Simulation summary

IrPtO4 [Cmmm], +2% uniaxial strain along [100]; DFT (LDA); density of states within about 0.2 eV of the Fermi energy 0.730 states/eV per atom
MgZn2O3 [R3], at 5 GPa; revTPSS; theoretical band gap 1.51 eV; vs lab value: MgZn2O3 (alloy, P63mc): band gap = 3.99 eV (film, optical transmission)
spinel zinc indate, +2.4% uniaxial strain along [001]; HSE06@PBE; theoretical band gap 2.56 eV
Co3NiGe4 [R3], +1.6% biaxial strain in the (0001) plane; DFT-PBEsol; a 6.582 angstrom; unit-cell edge length c 7.870 angstrom; ρ_calc 8.876 g/cm^3; avg. NN distance rNN 2.376 angstrom; shortest bond length from Co to its first coordination sphere 2.377 angstrom; longest Co–X distance (X = first-shell neighbor) 2.906 angstrom
AgCu3O2 [R-3m]; r2SCAN+rVV10; elastic Debye temperature θD 165.2 K
MoGe [P213], +2% biaxial strain in the (001) plane; DFT-PBE; ρ_calc 8.713 g/cm^3; avg. NN distance rNN 2.523 angstrom; shortest bond length from Ge to its first coordination sphere 2.523 angstrom; longest Ge–X distance (X = first-shell neighbor) 3.148 angstrom; ε⊥ (normal to the (001) plane) -1.206 %
ordered Mg0.25Cd0.25Zn0.5O [P3m1], +2% biaxial strain in the (11-20) plane; MACE-MPA-0 (machine-learned potential); strain energy 5.495 meV/atom; average of the two in-plane principal stresses (tension taken as positive) 3.343 GPa
dinickel germanide [P63/mmc]; DFT-PBE; formation energy -0.28 eV/atom; vs lab value: Ni2Ge (Pnma): formation enthalpy = -111 kJ/mol
Co2AgInAs7 [P21/m]; DFT-PBE; magnetization M 0.00 μ_B/atom
Hf3Ta2NbC6 [C2/m]; PET-MAD-S 1.6 (machine-learned potential) (remark: without LO-TO splitting); highest-frequency Γ mode without LO–TO splitting 668 cm-1
ordered Na0.5Li0.5S [P63/mmc], +0.75% biaxial strain in the (0001) plane; SevenNet-l3i5+D3(BJ) (machine-learned potential); strain energy 0.489 meV/atom; average of the two in-plane principal stresses (tension taken as positive) 0.560 GPa
Ba2PbZrO6 [P4/mmm]; DFT-PBEsol; formation energy -2.62 eV/atom
ordered Ba0.5Sr0.5HfO3 [P4/mmm], +3% biaxial strain in the (001) plane, other dimensions held; DFT-PBEsol; average of the two in-plane principal stresses (tension taken as positive) 11.05 GPa
B2 W0.5Mo0.5; DFT (r2SCAN); B0 298 GPa
La6MgInC2 [P4/mmm]; AM05; formation energy -0.17 eV/atom
germanium; SevenNet-0 (machine-learned potential); volume per atom 23.8 Å3/atom; vs lab value: volume = 22.64 Å³/atom (298 K, diffraction)
ordered Mg0.75Zn0.25O [R-3m], at 3 GPa; rigid-ion Morse (force field); volume per atom 9.3 Å3/atom
Na3CaLaSe4 [P-43m]; SevenNet-l3i5 (machine-learned potential); volume per atom 32.9 Å3/atom
CoAl5 [P2/m]; PET-OMat-S (machine-learned potential); volume per atom 14.7 Å3/atom
half-Heusler lithium zinc arsenide [F-43m]; DFT-PBEsol; frequency of the lowest Γ-point optical mode (negative values denote imaginary frequencies) 183.2 cm-1
BaAl4 [I4/mmm], at 2 GPa; DFT (r2SCAN); density of states within about 0.2 eV of the Fermi energy 0.245 states/eV per atom; m.p. 1465 K; vs lab value: BaAl4 (I4/mmm) at ambient pressure: melting point = 1370 K
In5GaN6 [P31m]; PET-OMat-S (machine-learned potential); volume per atom 15.3 Å3/atom
Ga4Al4P3As5 [Pm]; DFT-PBEsol; hole eff. mass (directional harmonic avg.) 0.231 mₑ
TiMn2 [P63/mmc]; TPSS; density of states within about 0.4 eV of the Fermi energy 1.298 states/eV per atom
fluorite-type scandium(II) hydride; DFT (r2SCAN); frequency of the lowest Γ-point optical mode (negative values denote imaginary frequencies) 997.1 cm-1
rock-salt stannous sulfide [Fm-3m]; CHGNet 0.3.0 (machine-learned potential); volume per atom 25.1 Å3/atom; vs lab value: volume = 24.39 Å³/atom (diffraction)
rock-salt mercury(II) telluride [Fm-3m]; DFT-PBE; density of states within about 0.2 eV of the Fermi energy 0.565 states/eV per atom; ⟨vF⟩ 8.559 10⁵ m/s
C3Si [P3m1]; DFT-PBEsol; ρ_calc 3.306 g/cm^3; avg. NN distance rNN 1.640 angstrom; a 2.815 angstrom; unit-cell edge length c 9.389 angstrom; mean distance between the carbon site and the 4 closest atoms 1.713 angstrom
ordered Hf0.25Zr0.75S2 [P-4m2]; DFT-PBE (remark: doubtful); hole eff. mass (directional harmonic avg.) 0.368 mₑ
ordered Hg0.25Zn0.75S0.5Se0.5 [Pmm2]; HSE06@PBE; theoretical band gap 1.62 eV
Nb8CN7 [P-3m1]; DFT-PBE; density of states within about 0.4 eV of the Fermi energy 0.273 states/eV per atom
rock-salt scandium monosulphide; r2SCAN+SOC; volume per atom 17.7 Å3/atom; vs lab value: volume = 17.23 Å³/atom (diffraction)